{"compound": "Sc2Rh3Ge5", "space_group": "Cmc21", "method": "r²SCAN", "atomic volume [A^3/atom]": 16.4}
{"compound": "CsHSO4", "space_group": "P-1", "method": "r2SCAN+rVV10", "atomic volume [A^3/atom]": 16.7, "measured": "CsHSO4 (P21/c): volume 16.34 Å³/atom (diffraction)"}
{"compound": "V2Sr2O5", "space_group": "P4/mmm", "method": "r²SCAN", "atomic volume [A^3/atom]": 12.6}
{"compound": "TaHf5Te2S", "space_group": "Amm2", "method": "PBE", "atomic volume [A^3/atom]": 20.2}